Pt<sub>5</sub>GaP in P4/mmm, Cd on the Ga site, 1 out of 4
functional: DFT (r2SCAN)
a: 3.915 angstrom
c: 6.955 angstrom
mean dopant-site bond length (CN = 12): 2.843 angstrom
change in cell volume per atom: 1.040 %

HfSnGe<sub>2</sub>O<sub>8</sub> in Imm2
functional: DFT (r2SCAN)
a: 6.504 angstrom
b-axis length: 6.560 angstrom
c: 6.110 angstrom

Cd<sub>4</sub>Hg<sub>2</sub>S<sub>5</sub>Se in P3m1
functional: DFT (r2SCAN)
a: 4.209 angstrom
c: 20.57 angstrom

Mn<sub>2</sub>Fe<sub>2</sub>Ni<sub>3</sub> in I4mm, Pt on the Ni site (next to 4 Fe, 4 Mn and 4 Ni), 6.67% Pt substitution
functional: DFT (PBEsol)
remark: doubtful
a: 2.453 angstrom
c: 24.67 angstrom
mean dopant-site bond length (CN = 12): 2.540 angstrom
change in cell volume per atom: 1.851 %

ZnIn<sub>2</sub> in Fm-3m, Ge on the In site, 1 out of 16
functional: DFT (r2SCAN)
a: 6.517 angstrom
mean dopant-site bond length (CN = 4): 2.713 angstrom
change in cell volume per atom: -1.165 %

Ta<sub>2</sub>NbGa<sub>2</sub> in P4/mbm
functional: DFT (r2SCAN)
a: 6.873 angstrom
c: 3.501 angstrom

Na3N in Pm-3m, C substituting for N, 1 in 8
functional: DFT (r2SCAN)
a: 4.737 angstrom
mean dopant-site bond length (CN = 6): 2.439 angstrom
change in cell volume per atom: 1.768 %

Hf<sub>2</sub>SnS<sub>5</sub>Se, In on the Hf site (next to 6 S) in a sheet, 1 out of 6
functional: DFT (r2SCAN)
a: 3.642 angstrom
b-axis length: 19.34 angstrom
thickness d from the bottommost to the topmost atom: 3.184 angstrom
mean dopant-site bond length (CN = 6): 2.636 angstrom
change in the in-plane area per atom: -0.271 %

MnCo<sub>2</sub>Al<sub>3</sub> in P4/mmm
functional: DFT (PBEsol)
a: 2.817 angstrom
c: 8.808 angstrom
volumetric mass density: 6.028 g/cm^3
mean nearest-neighbor separation: 2.458 angstrom
shortest nearest-neighbor distance: 2.441 angstrom

GeC in P2/m
functional: DFT (r2SCAN)
a: 3.999 angstrom
b-axis length: 3.273 angstrom
c: 5.336 angstrom
volumetric mass density: 4.339 g/cm^3
mean nearest-neighbor separation: 1.657 angstrom
average bond length from Ge to its 2 closest atoms: 1.964 angstrom

Cd<sub>3</sub>Hg<sub>2</sub>S<sub>4</sub>Se in I-4m2
functional: hybrid DFT (HSE06)
a: 4.211 angstrom
c: 29.71 angstrom
volumetric mass density: 5.960 g/cm^3
mean nearest-neighbor separation: 2.567 angstrom
shortest nearest-neighbor distance: 2.554 angstrom

BaOsCoO<sub>6</sub> in P312
functional: DFT (r2SCAN)
a: 5.085 angstrom
c: 5.645 angstrom

ordered WSe<sub>0.5</sub>Te<sub>1.5</sub> in P-6m2, vanadium on the W site (site 1 of 3), 1 out of 12
functional: r2SCAN+rVV10
a: 3.481 angstrom
c: 27.75 angstrom
mean dopant-site bond length (CN = 6): 2.538 angstrom
change in cell volume per atom: -0.251 %

Ca<sub>6</sub>Mg<sub>5</sub>Al in C2/m
functional: DFT (r2SCAN)
a: 9.629 angstrom
b-axis length: 16.61 angstrom
c: 5.532 angstrom

SrSb<sub>2</sub> in P2<sub>1</sub>/m
functional: DFT (PBEsol)
a: 4.824 angstrom
b-axis length: 4.331 angstrom
c: 8.938 angstrom
measured: a = 4.887, b = 4.28, c = 9.177 Å (experimental cell quoted from ICSD entry 52307, on the paper's own axes)

PtNi<sub>3</sub>GeSi<sub>3</sub> in R3, Co on the Pt site, 1 out of 4
functional: DFT (r2SCAN)
a: 6.461 angstrom
c: 8.048 angstrom
mean dopant-site bond length (CN = 13): 2.581 angstrom
change in cell volume per atom: -2.377 %

Y4HfRh5 in P4/mmm
functional: DFT (r2SCAN)
a: 3.339 angstrom
c: 17.40 angstrom
volumetric mass density: 8.979 g/cm^3
mean nearest-neighbor separation: 2.888 angstrom
shortest nearest-neighbor distance: 2.800 angstrom

Cr<sub>3</sub>Ni in Pm-3n, Pt on the Ni site, 1 out of 8
functional: DFT (r2SCAN)
a: 4.483 angstrom
mean dopant-site bond length (CN = 12): 2.578 angstrom
change in cell volume per atom: 1.635 %

LaGa<sub>2</sub>Ge<sub>2</sub> in P-3m1
functional: DFT (r2SCAN)
a: 4.396 angstrom
c: 6.812 angstrom

AgCu<sub>2</sub>Cl<sub>4</sub> in P-42m
functional: DFT (r2SCAN)
a: 5.195 angstrom
c: 6.064 angstrom

ZrOTe in P4/nmm, I on the Te site, 1 out of 8
functional: r2SCAN+D3(BJ)
a: 3.658 angstrom
c: 8.971 angstrom
mean dopant-site bond length (CN = 12): 3.406 angstrom
change in cell volume per atom: 0.919 %

ordered In<sub>0.5</sub>Ga<sub>0.5</sub>N in Cm, As on the N site (site 8 of 8), 1 out of 16
functional: DFT (r2SCAN)
a: 22.93 angstrom
b-axis length: 3.407 angstrom
c: 5.928 angstrom
mean dopant-site bond length (CN = 4): 2.333 angstrom
change in cell volume per atom: 4.579 %

L12 MnNi<sub>3</sub>
functional: DFT (r2SCAN)
a: 3.548 angstrom
measured: a = 3.59 Å (L1_2)

CsCl-type TiRu, Na on the Ti site, 3.7% Na substitution
functional: DFT (r2SCAN)
a: 3.068 angstrom
mean dopant-site bond length (CN = 8): 2.727 angstrom
change in cell volume per atom: 0.174 %

Ti<sub>3</sub>Ta<sub>2</sub>C<sub>4</sub> in C2/m, Pb on the Ta site, 1 out of 6
functional: DFT (r2SCAN)
a: 10.28 angstrom
b-axis length: 3.100 angstrom
c: 7.606 angstrom
mean dopant-site bond length (CN = 4): 2.482 angstrom
change in cell volume per atom: 2.162 %

SrMgHg<sub>2</sub>Al<sub>2</sub> in C2/m
functional: DFT (r2SCAN)
a: 7.974 angstrom
b-axis length: 4.592 angstrom
c: 7.637 angstrom
volumetric mass density: 6.736 g/cm^3
mean nearest-neighbor separation: 2.855 angstrom
average bond length from Sr to its 14 closest atoms: 3.529 angstrom

Co3Si2 in P-3m1
functional: DFT (r2SCAN)
a: 3.734 angstrom
c: 4.656 angstrom

Mo<sub>3</sub>Al<sub>2</sub>C in P4<sub>1</sub>32, Ge on the C site, 1 out of 4
functional: DFT (r2SCAN)
a: 6.983 angstrom
mean dopant-site bond length (CN = 6): 2.455 angstrom
change in cell volume per atom: 5.782 %

Y<sub>5</sub>Sc<sub>3</sub>Sb<sub>8</sub> in R-3m
functional: DFT (r2SCAN)
a: 8.623 angstrom
c: 21.04 angstrom

L10 AuCu in P4/mmm
functional: DFT (r2SCAN)
a: 2.853 angstrom
c: 3.570 angstrom
measured: a = 2.8, c = 3.67 Å (X-ray diffraction)

MgSc2Zn in P4mm
functional: DFT (r2SCAN)
a: 3.160 angstrom
c: 8.442 angstrom

HfZr<sub>2</sub>MoC<sub>4</sub> in P-1
functional: DFT (r2SCAN)
a: 3.247 angstrom
b-axis length: 5.615 angstrom
c: 5.630 angstrom